First-principles data

SnSi$_4$GeC$_4$ (Cm, #8); PET-MAD-S 1.6 (machine-learned potential); volume per atom: 13 A^3/atom
SrCu$_5$ (F-43m, #216); r2SCAN; volume per atom: 15 A^3/atom; vs measured: SrCu5 (P6/mmm): volume 16.21 Å³/atom (diffraction)
NbAs$_2$ (C2/m, #12), +3% biaxial strain parallel to (100); rev-vdW-DF2; lowest Γ-point phonon frequency excluding acoustic modes (imaginary reported as negative): 116.8 cm^-1
Ta$_2$Al$_3$Sn (Fmmm, #69); PBEsol; volume per atom: 21 A^3/atom
In$_2$P$_2$S$_2$Te$_3$Se$_3$ (P1, #1); r2SCAN; crystal density: 4.347 g/cm³; average nearest-neighbor distance: 2.281 Å; cell length a: 6.472 Å; lattice constant b: 6.662 Å; cell length c: 8.690 Å; avg. NN distance (Se): 2.228 Å
Cs$_3$TeO$_4$F (P-43m, #215), +3% biaxial strain parallel to (111); r2SCAN (remark: without LO-TO splitting); highest-frequency Γ mode without LO–TO splitting: 789 cm^-1
CaLaAsS (R3m, #160); AM05; volume per atom: 26 A^3/atom
Na2TlInF6 (R3); SevenNet-0 (machine-learned potential); enthalpy of formation: -2.5 eV per atom
Zr$_4$P$_2$Se$_3$S (Pm, #6), -0.75% [100] uniaxial strain; HSE06+D3(BJ); theoretical bandgap: 0.0 eV
V$_4$Rh$_4$Ga$_2$BiSb (I-4, #82), lattice parameters set to Nb$_4$Rh$_4$Ga$_2$BiSb values; HSE06; theoretical E$_g$ (direct): 1.219 eV
MgCd$_2$HgS$_4$ (Pm, #6), -1.2% [001] uniaxial strain; DD-RSH-CAM; theoretical E$_g$ (direct): 2.697 eV
Li$_2$Be$_2$PAs (P-6m2, #187); PBEsol; hole eff. mass (directional harmonic avg.): 0.379 m_0; Voigt–Reuss–Hill shear modulus: 42.05 GPa; Hill Young's modulus E$_H$: 100.4 GPa; C$_{11}$: 205.1 GPa; C$_{12}$: 53.41 GPa
Ti$_2$Mo$_2$C$_3$N (Cmmm, #65); BEEF-vdW; density of states within about 0.2 eV of the Fermi energy: 0.370 states/eV per atom
BAl2N3 (Cc), +2% biaxial strain in the (100) plane, other dimensions held; r2SCAN+D4; theoretical bandgap: 3.5 eV
LiTiRhPb (F-43m), at 2.5 GPa; HSE06; theoretical bandgap: 1.5 eV
W$_8$Hg (I4/mmm, #139); SG4; volume per atom: 16 A^3/atom
GaAl$_3$N$_3$Sb (P3m1, #156); LDA; enthalpy of formation: -1.1 eV per atom
Al$_8$NP$_7$ (P-4m2, #115); r2SCAN; lowest Γ-point phonon frequency excluding acoustic modes (imaginary reported as negative): 133.1 cm^-1; isotropic average of the lattice thermal conductivity tensor at 300 K: 52.87 W/m·K; lattice thermal conductivity κ$_⊥$ (normal to c) at 300 K: 53.16 W/m·K; κ$_L$,c(300 K): 52.27 W/m·K; isotopically pure lattice thermal conductivity κ$_{pure}$ at 300 K, averaged over x, y and z: 52.87 W/m·K
TiAuIn2 (P4/mmm); vdW-DF-cx; density of states within about 0.2 eV of the Fermi energy: 0.557 states/eV per atom; average band velocity magnitude at E$_F$: 4.258 10⁵ m/s
K$_2$CaTiS$_4$ (P2/m, #10); vdW-DF2; electron effective mass: 0.85 m_0
NaCaCoH$_6$ (F-43m, #216); LDA; Voigt–Reuss–Hill shear modulus: 35.69 GPa; Hill Young's modulus E$_H$: 87.04 GPa; C$_{11}$: 98.40 GPa; C$_{12}$: 28.35 GPa; C$_{44}$: 36.14 GPa
Li$_2$TlSb (Fm-3m, #225); r2SCAN; enthalpy of formation: -0.5 eV per atom
Pb$_3$ZrTi$_2$O$_9$ (P4mm, #99); PBEsol (remark: doubtful: it relaxed to a cell whose proportions differ from the given one's by over 8%); ε$_s$: 191
BaPt2In (R-3m); PET-OMat-S (machine-learned potential); Voigt–Reuss–Hill shear modulus: 21.87 GPa; Hill Young's modulus E$_H$: 56.90 GPa; C$_{11}$: 101.4 GPa; C$_{12}$: 54.44 GPa; C$_{13}$: 17.95 GPa; C$_{33}$: 67.69 GPa